r2SCAN+U gives AlFe3Li4Mn8O16 (space group P-4m2) a shear modulus G of 33 GPa and a Young's modulus E of 90 GPa.
DFT-r2SCAN gives Mn3NRu (space group Pm-3m) a shear modulus G of 93 GPa and a Young's modulus E of 233 GPa.
DFT-r2SCAN predicts that CoMn3ScZr (space group Cmc21) has a shear modulus G of 62 GPa and a Young's modulus E of 151 GPa.
DFT-r2SCAN gives S2SeTh3 (space group I4/mmm) a shear modulus G of 37 GPa and a Young's modulus E of 99 GPa.
DFT-r2SCAN predicts that Co2Mn5S8 (space group Cm) has a shear modulus G of 14 GPa and a Young's modulus E of 39 GPa.
DFT-r2SCAN gives ordered Mg0.25Zn0.75S (space group C2) a shear modulus G of 39 GPa and a Young's modulus E of 101 GPa.
As measured, Gd3Ga5O12 (garnet, Ia-3d) has a shear modulus of 88.3 GPa (298 K, Hill average of single-crystal stiffnesses) and a Young's modulus of 226.2 GPa (298 K, Hill average of single-crystal stiffnesses). DFT-r2SCAN gives GGG (Gd3Ga5O12) (space group P-3m1) a shear modulus G of 65 GPa and a Young's modulus E of 175 GPa.
DFT-r2SCAN gives CaNaSb (space group P-62m) a shear modulus G of 25 GPa and a Young's modulus E of 61 GPa.
DFT-r2SCAN gives Ba2LaNb5O15 (space group P4/mbm) a shear modulus G of 93 GPa and a Young's modulus E of 236 GPa.
DFT-r2SCAN gives Mg2S8ScTi3 (space group R-3m) a shear modulus G of 29 GPa and a Young's modulus E of 78 GPa.
DFT-r2SCAN predicts that AlNiSb (space group F-43m) has a shear modulus G of 50 GPa and a Young's modulus E of 131 GPa.
DFT-r2SCAN predicts that NaO6V3 (space group P63/m) has a shear modulus G of 87 GPa and a Young's modulus E of 223 GPa.
r2SCAN+U predicts that Ni2O8P2Sr (space group R-3) has a shear modulus G of 55 GPa and a Young's modulus E of 134 GPa.
Measurements on CrNbO4 (alloy, P42/mnm) find a shear modulus of 100 GPa and a Young's modulus of 253 GPa. r2SCAN+U gives chromium orthoniobate (CrNbO4) (space group I41md) a shear modulus G of 107 GPa and a Young's modulus E of 277 GPa.
DFT-PBEsol gives GaMn4V3 (space group Im-3m) a shear modulus G of 121 GPa and a Young's modulus E of 309 GPa.
DFT-r2SCAN gives VRu3Si2 (space group P4/nmm) a shear modulus G of 129 GPa and a Young's modulus E of 335 GPa.
DFT-r2SCAN gives PdPt7 (space group Fm-3m) a shear modulus G of 59 GPa and a Young's modulus E of 164 GPa.
DFT-r2SCAN predicts that niobium dioxide fluoride (NbO2F) (space group R-3m) has a shear modulus G of 18 GPa and a Young's modulus E of 50 GPa.
DFT-PBEsol gives Mg3NiPd12B2 (space group R3m) a shear modulus G of 58 GPa and a Young's modulus E of 157 GPa.
r2SCAN+U predicts that Fe3GaO9Rh2 (space group P63/mcm) has a shear modulus G of 84 GPa and a Young's modulus E of 222 GPa.
DFT-r2SCAN predicts that potassium cyanide (KCN) (space group R3m) has a shear modulus G of 7 GPa and a Young's modulus E of 19 GPa.
r2SCAN+U predicts that BiFe2O6Sb (space group R3) has a shear modulus G of 31 GPa and a Young's modulus E of 82 GPa.
DFT-r2SCAN gives Ga6PdRu5 (space group Immm) a shear modulus G of 102 GPa and a Young's modulus E of 264 GPa.
r2SCAN+U predicts that AlCu3LaO12Tc3 (space group P21/m) has a shear modulus G of 108 GPa and a Young's modulus E of 278 GPa.